| Crystal | Space group | Functional | Remark | Result | experiment |
|---|---|---|---|---|---|
| ordered Ge0.25Si0.75 | R-3m | MACE-MPA-0 (machine-learned potential) | - | Voigt–Reuss–Hill shear modulus 45.95 GPa; VRH Young's modulus 116.0 GPa; C11 151.2 GPa; C12 50.13 GPa; C13 41.14 GPa; C33 163.9 GPa | - |
| MgCu2-type Fe2Zr | - | SevenNet-0 (machine-learned potential) | - | Voigt–Reuss–Hill shear modulus 53.84 GPa; VRH Young's modulus 143.9 GPa; C11 210.3 GPa; C12 115.4 GPa; C44 58.57 GPa; Poisson's ratio from the Hill-averaged bulk and shear moduli 0.337 | shear modulus = 73.9 GPa (polycrystal, sound velocities), Young's modulus = 186 GPa (polycrystal, sound velocities), Poisson's ratio = 0.26 (polycrystal, derived from the sound-velocity E and G of Okada et al.) |
| iron(III) niobate (FeNbO4) | Cmmm | MACE-MPA-0 (machine-learned potential) | not the ground state | Voigt–Reuss–Hill shear modulus 85.91 GPa; VRH Young's modulus 225.0 GPa; Poisson's ratio from the Hill-averaged bulk and shear moduli 0.310; polycrystalline longitudinal elastic wave velocity v_l 7.816 km/s; S-wave velocity of the polycrystalline material 4.104 km/s; θ_D from elastic constants 604.6 K | - |
| MnFe2Ni9 | P4/mmm | MACE-MPA-0 (machine-learned potential) | - | Voigt–Reuss–Hill shear modulus 101.4 GPa; VRH Young's modulus 260.6 GPa; C11 294.6 GPa; C12 154.2 GPa; C13 155.6 GPa; C33 293.0 GPa | - |